compound; space group; case; method; remark; result; measured
F6Pb4Te; No. 166; -; r2SCAN+rVV10; -; volume per atom 20.1 Å³/atom; -
Ni3PtZn4; I4/mmm; -; r2SCAN meta-GGA; -; "density 10.64 g/cm³; energy above the lowest-energy combination of other phases 25 meV per atom; cohesion energy 3.52 eV atom⁻¹; D(E_F) 0.26 per eV per atom"; -
LiSb2Th; No. 139; -; optB86b-vdW; -; magnetization M 0.00 μ_B/atom; -
Ge2In7P7; No. 160; -; r2SCAN+rVV10; -; "density 4.80 g/cm³; energy above the lowest-energy combination of other phases 63 meV per atom; cohesion energy 3.46 eV atom⁻¹"; -
HgNb2O6; No. 60; -; HSE06 hybrid DFT; -; calculated band gap E_g 3.98 eV; -
Ba2InSb3Te; No. 8; -; r2SCAN meta-GGA; -; "density 5.75 g/cm³; cohesion energy 3.27 eV atom⁻¹"; -
olivine-type LiLuO4Si; -; -; r2SCANh; -; magnetization M 0.00 μ_B/atom; -
C; Fd-3m; -; r2SCAN meta-GGA; -; "G 548 GPa; modulus of elasticity 1171 GPa"; shear modulus = 535.7 GPa (295 K, Voigt-Reuss-Hill average of measured elastic constants), Young's modulus = 1200 GPa (diamond, natural diamond)
Ca2LaTaO6; P21; -; r2SCAN meta-GGA; -; "density 6.04 g/cm³; energy above the lowest-energy combination of other phases -16 meV per atom; cohesion energy 6.76 eV atom⁻¹"; -
KBeP; Pnma; temperature: 300, mass of: K, mass: 132.9; Boltzmann equation in PET-MAD, on a structure that the potential relaxed and DFT didn't, with K's mass set to 132.9; -; "average lattice thermal conductivity at 300 K from the Boltzmann transport equation (machine-learned potential, mass of one element changed) 3.61 W m⁻¹ K⁻¹; phonon thermal conductivity κ_ph in the best heat-conducting direction at 300 K with the mass of one atomic species altered (Boltzmann transport, machine learning interatomic potential) 9.23 W m⁻¹ K⁻¹; smallest eigenvalue of κ_lat (MLIP, phonon BTE, T = 300 K, one element's mass altered) 0.77 W m⁻¹ K⁻¹; κ_lat anisotropy (max/min) at 300 K from the phonon BTE using an ML potential, with mass substitution on one element 11.97; MLIP-BTE mean phonon thermal conductivity κ_ph at 300 K with no isotopic disorder and the atomic mass of one element replaced 3.61 W m⁻¹ K⁻¹; average fractional linewidth Γ/ω at T = 300 K from the ML-potential phonon BTE with a fictitious mass for one atomic species 3.80 %"; -
CaIn4Se7; No. 5; (001) surface plane; r2SCAN meta-GGA; -; surface energy 0.41 J m-2; -
NaS2Sc; No. 227; temperature: 300; Boltzmann equation in PET-MAD, on a structure that the potential relaxed and DFT didn't; -; "κ_C/(κ_P + κ_C) at 300 K (phonon BTE, ML potential) 8.07 %; four-phonon scattering fraction for heat-carrying phonons at 300 K (BTE, MLIP) 8.3 %; phonon mean free path at 50% cumulative lattice thermal conductivity at 300 K (BTE, machine-learning potential) 20.1 nm; κ_L along a at 300 K (MLIP, BTE) 5.31 W m⁻¹ K⁻¹; κ_L along b at 300 K (BTE, MLIP) 5.31 W m⁻¹ K⁻¹; lattice thermal conductivity along the c axis at 300 K (BTE, MLIP) 5.31 W m⁻¹ K⁻¹"; -
ZnAl3ZrN5; R3m; -; DD-RSH-CAM with spin-orbit coupling; -; calculated band gap E_g 3.65 eV; -
ZrTaNbON4; Cmc21; -; SCAN; -; calculated direct band gap 1.62 eV; -
CaSe2Sn; No. 141; -; HSE06 hybrid DFT; -; calculated band gap E_g 0.97 eV; -
BCuO2; No. 119; -; a fit to the RPA's screening (on r2SCAN's bands); -; screening wave vector 1.45 Å⁻¹; -
Mg3Ni20B6; Fm-3m; -; GGA-PBEsol; -; volume per atom 9.8 Å³/atom; volume = 10.18 Å³/atom (diffraction)
Al2C2Sm; No. 62; -; r2SCAN meta-GGA; -; "density 5.82 g/cm³; energy above the lowest-energy combination of other phases 241 meV per atom; D(E_F) 0.40 per eV per atom"; -
GdAu3O6; P-3m1; -; HSE06 hybrid DFT; -; calculated band gap E_g 3.23 eV; -
Ruddlesden-Popper Sr2TiO4; I4/mmm; -; r2SCAN meta-GGA; without LO-TO splitting; maximum zone-center phonon frequency (no LO-TO splitting) 564 cm^-1; highest zone-centre phonon = 578 cm⁻¹ (powder, Raman)
Be4Co3Fe; No. 229; -; r2SCAN meta-GGA; -; formation energy per atom -0.14 eV atom⁻¹; -
Ag4AuSr; No. 187; (21-31) surface plane; GGA-PBEsol; -; surface energy 0.95 J m-2; -
FeO7P2Sr; No. 14; -; r2SCAN+U; without LO-TO splitting; maximum zone-center phonon frequency (no LO-TO splitting) 1162 cm^-1; -
ReS22TaW5; No. 1; -; r2SCAN meta-GGA; -; calculated E_P at the smallest direct gap 0.02 eV; -
Al4PtSi2Sr; No. 123; (102) surface plane; r2SCAN meta-GGA; -; work function Φ 4.02 eV; -
K3Na9Bi4; Pm-3m; -; a learned potential, at 300 K with vibrations, on a structure that the potential relaxed and DFT didn't; -; mean atomic volume at T = 300 K from a machine-learned force field with lattice vibrations 30.48 Å³/atom; -
B6LiSi; No. 64; gap: HSE06, wavelength: 350, thickness: 500; r2SCAN+rVV10 with independent particles and HSE06's gap, at long wavelengths; -; "n(0) (IPA) 2.79; long-wavelength birefringence in the independent-particle approximation 0.021"; -
ScSbS3; Pnma; -; HSE06 hybrid DFT; -; "calculated direct band gap 2.24 eV; calculated band-gap energy (incl. SOC) 2.13 eV"; -
GeS4Sn3; No. 146; -; HSEsol; -; "calculated direct band gap 1.73 eV; calculated band-gap energy (incl. SOC) 1.64 eV; density 5.05 g/cm³; energy above the lowest-energy combination of other phases 25 meV per atom"; Ge0.25Sn0.75S (Pnma): smallest direct gap = 1.31 eV (nanostructure, diffuse reflectance), band gap = 1.27 eV (nanostructure, diffuse reflectance)
Mg10N; No. 12; -; r2SCAN meta-GGA; -; formation energy per atom -0.12 eV atom⁻¹; -
HgTe2Zn; No. 122; temperature: 900, bands: hse06, carriers: holes, doping: 19; strained cells' levels (r2SCAN, without spin-orbit coupling); -; DP constant for holes 2.6 eV; -
BeCr2O4; No. 227; -; r2SCAN+U; -; volume per atom 8.9 Å³/atom; -